Computed values

We ran PBEsol+U on NaMn2InTe4 in I-42m and found that its max. atomic spin moment ms is 4.483 μ_B.

We ran GGA-PBE on Na₂KS₃ in Amm2 (+0.75% uniaxial deformation along [100]) and found that its cell parameter a is 5.685 Å, its length of lattice vector b is 13.68 Å, its c is 8.002 Å, its mass density is 1.934 g cm⁻³, its average nearest-neighbour interatomic distance is 2.563 Å and its shortest S–neighbor distance in the first coordination shell is 2.139 Å.

Measurements on ZnS (phase not stated) find a hole mass of 0.57 m_e (weighted average). We ran GGA-PBEsol on 8H-ZnS and found that its hole effective mass mh* harmonically averaged over directions is 0.388 m_0.

Measurements on ZrSiO4 (I41/amd) find a volume of 10.93 Å³/atom (diffraction). When ZrSiO₄ in R-3m is calculated with MACE-MPA-0 (machine-learned potential), the atomic volume is 9.7 Å^3/atom.

As measured, Sn (Fd-3m) has a = 6.489 Å (alpha). When diamond cubic Sn is calculated with GGA-PBEsol, the average nearest-neighbour interatomic distance is 2.834 Å, the cell parameter a is 6.545 Å and the mean bond length between the Sn site and its 4 nearest neighbours is 2.834 Å.

When NbBiI in P3m1 is calculated with DFT-LDA, the DOS within ~0.2 eV of EF is 1.062 states/eV per atom and the average vF is 2.784 10⁵ m/s.

When a 2D form of LiAlCl₄ (using the LiGaCl₄ cell parameters) is calculated with GGA-PBE, the average nearest-neighbour interatomic distance is 2.362 Å, the thickness d from the bottommost to the topmost atom is 2.713 Å and the mean bond length between the Al site and its 6 nearest neighbours is 2.376 Å.

When TaNbN₂ in P-6m2 is calculated with GGA-PBE, the atomic volume is 11.0 Å^3/atom.